Simulation summary

PET-OMat-S (machine-learned potential) run on InSc2Ti [P4/mmm] finished: volume = 22 Å³/atom
r2SCAN meta-GGA run on InF3 (indium trifluoride) [R-3c], (0001) in-plane biaxial strain of -3% (remark: doubtful: the pseudopotential, basis or grid may have caused an error) finished: volume = 14 Å³/atom [measured: unstrained InF3 (R-3c): volume = 15.19 Å³/atom (diffraction)]
DFT (PBEsol) run on Cd3Mg2Se3Te2 [R3m] finished: volume = 30 Å³/atom
r2SCAN meta-GGA run on Pd4RhSc5 [P4/mmm], (100) in-plane biaxial strain of +1% finished: volume = 18 Å³/atom
r2SCAN meta-GGA run on Cd3S3TeZn [Amm2] finished: volume = 22 Å³/atom
HSE06 hybrid DFT run on Ca2FeNi3P4 [P-4m2] (remark: not the ground state; doubtful: the cell isn't fully relaxed) finished: volume = 15 Å³/atom
PET-OMat-S (machine-learned potential) run on GaPd5Zr [P4/mmm], uniaxially strained by -1% along [001] finished: volume = 16 Å³/atom
WC run on 6H-carborundum, initially P63mc finished: volume = 11 Å³/atom [measured: volume = 10.36 Å³/atom (6-layer polytype, diffraction)]
HSE06 hybrid DFT run on CaPbSnSrTe4 [P2/m], uniaxially strained by +2% along [010] finished: volume = 35 Å³/atom
SevenNet-0 (machine-learned potential) run on CaCuOS [P4/nmm] finished: volume = 19 Å³/atom
rVV10 run on BrC3FTe3 [P21/c], at a pressure of 4 GPa finished: volume = 21 Å³/atom
GFN1-xTB (tight binding) run on Al2In2P5Sb [I-4m2] finished: volume = 25 Å³/atom
rev-vdW-DF2 run on CdO (cadmium monoxide) [P3m1] finished: volume = 17 Å³/atom [measured: CdO (Fm-3m): volume = 12.94 Å³/atom (diffraction)]
HSE06 hybrid DFT run on Bi2Cu3KRb2 [R-3m] finished: volume = 33 Å³/atom
rev-vdW-DF2 run on BiS [P-3m1] finished: volume = 27 Å³/atom
MACE-MPA-0 (machine-learned potential) run on Co3FeNi12 [P4/mmm] finished: volume = 11 Å³/atom